[HSE06] demicheleite-(Br) (bismuth thiobromide) (space group Pnma, No. 62): calculated E_gap = 2.63 eV [experiment: optical gap 1.96 eV (optical absorption)]
[WC] tungsten monophosphide (space group P63mc, No. 186), (10-10) slab, 10.4 Å thin film: calculated E_gap = 0.00 eV [experiment: bulk WP (Pnma): band gap 0 eV (a metal, no gap)]
[r2SCAN] half-Heusler LuNiSb (space group F-43m, No. 216), (110) slab, 6.6 Å thin film: calculated E_gap = 0.00 eV
[MS2] ordered Mg0.5Zn0.5O, slab model of the (001) surface, t ≈ 11 Å, outermost Zn atoms replaced with Hg: calculated E_gap = 0.00 eV
[HSE06] MgGeN2 (space group P3m1), (11-20) surface, 6.4 Å film: calculated E_gap = 2.25 eV [experiment: MgGeN2 (Pna21): band gap 4.28 eV (film, optical transmittance)]
[PBE0@PBE] GaAlB2N4 (space group P3m1, No. 156), (11-20) slab, 4.3 Å thin film: calculated E_gap = 3.58 eV
[HSE06@PBE] A-type lanthanum sesquioxide, (11-20) slab, 7.8 Å thin film: calculated E_gap = 4.07 eV [experiment: bulk La2O3 (P-3m1): band gap 5.5 eV]
[rev-vdW-DF2] rhombohedral zinc thioindate (space group R3m, No. 160): calculated E_gap = 0.18 eV [experiment: band gap 2.86 eV (300 K, direct, allowed, optical)]
[HSE03] SrPbPI (space group R3m), sheet, 1 layer: calculated E_gap = 1.51 eV
[MS2] zinc-blende Si0.5Ge0.5, (110) slab, slab thickness 17.7 Å, H-passivated: calculated E_gap = 1.21 eV [experiment: Si0.5Ge0.5 (alloy, amorphous): optical gap 1.45 eV (film, hydrogenated a-Si,Ge:H, about 50 at.% Ge, glow discharge, Tauc plot)]
[HSE06@PBE] Bi2O2BrCl (space group Imma, No. 74): calculated E_gap = 3.23 eV
[r2SCAN+D3(BJ)] BiSbTe3 (space group R3m, No. 160), 2D sheet, number of layers: 1: calculated E_gap = 1.08 eV
[HSE03] ordered AlTe0.5Se0.5 (space group R3m, No. 160), 2D sheet, 2-layer slab: calculated E_gap = 1.87 eV
[PBEsol] InBAl8As6Sb4 (space group Pm, No. 6): calculated E_gap = 0.00 eV
[PBE] ordered AlP0.5As0.5 (space group R3m, No. 160): calculated E_gap = 1.42 eV
[GW (G₀W₀@PBE)] tin silicide (SnSi5) (space group P21/m, No. 11): calculated E_gap = 0.67 eV